otavite (CdCO$_3$)
functional: PET-OMAD-S (machine-learned potential)
mean lattice thermal conductivity at 300 K: 3.785 W/(m K)
lattice thermal conductivity across the c axis at 300 K: 3.759 W/(m K)
lattice thermal conductivity along the c axis at 300 K: 3.836 W/(m K)
mean lattice thermal conductivity at 300 K with a single isotope of each element: 3.823 W/(m K)

hexagonal close-packed Re, +1.2% biaxial strain in the (0001) plane
functional: r²SCAN
lowest optical phonon at the zone centre (negative if imaginary): 36.21 cm⁻¹
resistivity from phonons at 300 K (in the basal plane): 22.95 μΩ cm
resistivity from phonons at 300 K (along c): 16.39 μΩ cm
electron-phonon coupling constant λ: 1.022
electrons' mean free path at 300 K: 3.651 nm
experiment: unstrained Re (P63/mmc): resistivity = 17.5 μΩ cm (single crystal, in the basal plane, 275 K), electron–phonon coupling constant = 0.46 (by McMillan's formula); unstrained Re (hcp, P63/mmc): resistivity = 17.63 μΩ cm (single crystal, along c, 300 K)

tetragonal CsO$_2$ (space group I4/mmm), +1% biaxial strain in the (110) plane
functional: r²SCAN
lattice constant a: 4.385 Å
lattice constant c: 7.313 Å
density: 3.896 g/cm³
mean distance to the nearest neighbour: 1.883 Å
shortest distance from O to its first shell of neighbours: 1.329 Å
longest distance from O to its first shell of neighbours: 1.329 Å
experiment: unstrained CsO2 (C11, CaC2 type, I4/mmm): a = 6.25 Å (face-centred tetragonal cell); unstrained CsO2 (C11a, I4/mmm): density = 3.77 g/cm³

full-Heusler HfNi$_2$Sn
functional: MS2
density of states within about 0.2 eV of the Fermi level: 0.505 states/eV per atom
mean Fermi velocity: 4.266 10⁵ m/s

Ag (space group Fm$\bar{3}$m), -1% biaxial strain in the (001) plane
functional: PBEsol
density of states within about 0.2 eV of the Fermi level: 0.262 states/eV per atom
mean Fermi velocity: 14.18 10⁵ m/s
Drude plasma energy (mean over directions): 9.211 eV
Drude plasma energy (in the basal plane): 9.209 eV
Drude plasma energy (along c): 9.216 eV
resistivity times mean free path, ρλ (mean over directions): 8.356 10⁻¹⁶ Ω m²
experiment: unstrained Ag (Fm-3m): plasma energy = 9.2 eV (Drude plasma energy), plasma energy = 9.17 eV (Drude fit to measured dielectric function)

Pb (space group I4$_1$/amd)
functional: PBEsol
remark: doubtful
mean Fermi velocity: 11.72 10⁵ m/s

cubic BAs (space group F$\bar{4}$3m), -1.5% biaxial strain in the (001) plane
functional: PBE0@PBE
computed smallest direct gap: 4.657 eV
experiment: unstrained BAs (F-43m): smallest direct gap = 4.12 eV (298 K, ellipsometry)

MgCdTe2 (space group P3m1)
functional: PBEsol
remark: without LO-TO splitting
highest zone-center phonon: 245 cm-1

L10 PdZn (space group P4/mmm)
functional: LDA
elastic Debye temperature: 337.0 K

Ti$_2$NbCN$_2$ (space group I4mm)
functional: PBEsol
volume: 9.9 Å³/atom

CsCl-type RuSi (space group Pm$\bar{3}$m)
functional: optB88-vdW
volume: 12.9 Å³/atom

L12 ScAl3 (space group Pm-3m)
functional: PBE
density of states within about 0.4 eV of the Fermi level: 0.338 states/eV per atom
shear modulus (Hill average): 70.20 GPa
Young's modulus (Hill average): 165.9 GPa
elastic constant C11: 179.8 GPa
elastic constant C12: 40.40 GPa
elastic constant C44: 70.53 GPa
experiment: shear modulus = 68 GPa, Young's modulus = 166 GPa (L1_2, 298 K)

LaAl4 (space group I4/mmm)
functional: PBEsol
resistivity times mean free path, ρλ (along c): 10.33 10⁻¹⁶ Ω m²

rutile GeO2 (space group P42/mnm), -1.5% biaxial strain in the (001) plane
functional: rigid-ion Morse (force field)
volume: 9.2 Å³/atom
experiment: unstrained GeO2 (P42/mnm): volume = 9.26 Å³/atom (diffraction)

2H-CuInO$_2$
functional: PET-OMat-S (machine-learned potential)
volume: 14.2 Å³/atom
experiment: CuInO2 (R-3m): volume = 13.60 Å³/atom (diffraction)

Mo$_2$IrCu (space group Pmm2)
functional: WC
density of states within about 0.2 eV of the Fermi level: 0.698 states/eV per atom
mean Fermi velocity: 3.904 10⁵ m/s

SiGe7 (space group P-43m)
functional: Tersoff (force field)
volume: 22.3 Å³/atom

Ga3AlP4 (space group I-42m)
functional: GLLB-SC
remark: doubtful
electron effective mass: 0.38 m_e

NaCl-type KI, at 3 GPa
functional: PBEsol
Poisson's ratio (Hill average): 0.357
experiment: KI (NaCl structure, Fm-3m) at ambient pressure: Poisson's ratio = 0.29 (polycrystal, 298 K, Voigt-Reuss-Hill average of single-crystal constants, from single-crystal elastic constants)

HgZn$_2$Te$_3$ (space group I$\bar{4}$m2)
functional: PET-OMat-S (machine-learned potential)
remark: without LO-TO splitting
highest zone-center phonon: 175 cm-1

BeZn$_2$S$_3$ (space group P3m1)
functional: PET-OMat-S+D3(BJ) (machine-learned potential)
formation energy: -0.92 eV/atom

B$_2$AsSb (space group R3m), at 8 GPa
functional: PBEsol
lattice constant a: 3.475 Å
lattice constant c: 17.08 Å
density: 6.089 g/cm³
mean distance to the nearest neighbour: 2.075 Å
shortest distance from As to its first shell of neighbours: 2.016 Å
longest distance from As to its first shell of neighbours: 2.104 Å

MgBe2N2 (space group P-3m1), at 3 GPa
functional: GW (G0W0 from PBEsol)
computed band gap: 5.70 eV

3C-SiC (space group F-43m), +3.6% shear strain between [001] and [110]
functional: GFN1-xTB (tight binding)
hole mass (harmonic mean over directions): 0.758 m_e
energy relative to the unstrained cell: 8.069 meV/atom
shear stress: 6.375 GPa
experiment: unstrained SiC (3C, F-43m): hole mass = 0.45 m_e

WSiC$_2$ (space group P3m1)
functional: PBE
density of states within about 0.2 eV of the Fermi level: 0.266 states/eV per atom
mean Fermi velocity: 4.622 10⁵ m/s
Drude plasma energy (mean over directions): 3.729 eV
Drude plasma energy (in the basal plane): 3.696 eV
Drude plasma energy (along c): 3.795 eV
resistivity times mean free path, ρλ (mean over directions): 18.04 10⁻¹⁶ Ω m²

ZrVGe$_2$ (space group P4/mmm)
functional: PW91
magnetic moment: 0.17 μB/atom

AgCuPt (space group F$\bar{4}$3m)
functional: PBEsol
resistivity at 300 K: 14.3 μΩ cm

rock-salt SrTe (space group Fm-3m)
functional: GW (G0W0 from PBE)
computed smallest direct gap: 3.503 eV
experiment: smallest direct gap = 3.6 eV (optical spectroscopy)

alpha-Zr
functional: PBE
density of states within about 0.2 eV of the Fermi level: 1.015 states/eV per atom
mean Fermi velocity: 2.912 10⁵ m/s
Drude plasma energy (mean over directions): 3.930 eV
Drude plasma energy (in the basal plane): 3.776 eV
Drude plasma energy (along c): 4.222 eV
resistivity times mean free path, ρλ (mean over directions): 13.80 10⁻¹⁶ Ω m²

InAl$_2$P$_3$ (space group P3m1)
functional: PBEsol
volume: 22.0 Å³/atom

tetragonal CsAuI3 perovskite (space group I4/mmm)
functional: r²SCAN+D4
hole mass (harmonic mean over directions): 0.147 m_e

BaZn (space group Pm$\bar{3}$m)
functional: PBEsol
volume: 31.8 Å³/atom